DFT results

formula; space group; method; E_form [eV/atom]; lab value
CaTaN2; R-3m, rhombohedral; GGA-PBE; -1.22; formation enthalpy = -643.7 kJ/mol (powder, high-temperature oxide melt drop solution calorimetry)
Cs4BaU3O12; Im-3m, cubic; r²SCAN; -2.98; -
NaLu2HF6; P1; HSE; -3.46; -
NaTa2BS2; P-3m1, trigonal; r²SCAN; -1.16; -
B5Se9Cl3; P1, triclinic; r²SCAN+rVV10; -0.35; -
LiScSe2; R-3m, rhombohedral; GGA-PBE; -1.60; -
half-Heusler lithium zinc phosphide; -; HSE; -0.65; -
tungsten(III) chloride; Pm-3m, cubic; r²SCAN+U; -0.77; -
Cs2BaW2O8; R-3m, rhombohedral; r²SCAN; -2.60; -
MgSc3N3; Pm-3m, cubic; GGA-PBE; -1.22; -
CaRh4As3; P4/mmm; r²SCAN; -0.74; -
β-diniobium carbide; P-31m, trigonal; GGA-PBE; -0.51; Nb2C (phase not stated): formation enthalpy = -186.3 kJ/mol (298 K)
PdPtS2; Pmmm, orthorhombic; r²SCAN+rVV10; -0.48; -
dysprosium oxytelluride; P-3m1, trigonal; GGA-PBE; -2.88; -
TiRuP; P-62m, hexagonal; r²SCAN+rVV10; -1.11; -
manganosite (manganese(II) oxide); -; HSE; -1.89; formation enthalpy = -1.996 eV/atom (cubic, 298 K)
PbLa3Te3; C2; r²SCAN+rVV10; -1.61; -
KLu(SO4)2; C2, monoclinic; r²SCAN; -2.23; -
CN2S2Cl; P21/c, monoclinic; r²SCAN+D4; 0.17; -
CsRuO3; P-6m2, hexagonal; r²SCAN+rVV10; -1.39; -
CsTlBa2I6; R3, rhombohedral; GGA-PBE; -1.53; -
CuGeSiO5; Imm2, orthorhombic; r²SCAN; -1.94; -
Ba4Fe3TiO12; Cm, monoclinic; r²SCANh; -2.50; -
SrBe3O4; P-62c, hexagonal; GGA-PBE; -2.75; -
PaCuGe; P63/mmc, hexagonal; GGA-PBEsol; -0.39; -
La3Yb2Sb3As; P63/mcm, hexagonal; r²SCAN; -1.37; -
U4Re7Si6; Im-3m; r²SCAN; -0.48; -
Cs2Cd3SnAs4; Cm; r²SCAN+rVV10; -0.43; -
CsFePO4; Pnma, orthorhombic; r²SCAN; -2.17; -
NaFe2O3; C2/m, monoclinic; r²SCAN+U; -1.66; -
Rb2NaCrF5; P4/mmm, tetragonal; r²SCAN+U; -2.88; -
FeRuSi; Pnma, orthorhombic; GGA-PBEsol; -0.42; -